BaNdFe2O5 (P4/mmm): calculated and measured properties

Volume: lab: 13.31 Å³/atom (diffraction) | calculated: r2SCAN+U 13.31 Å³/atom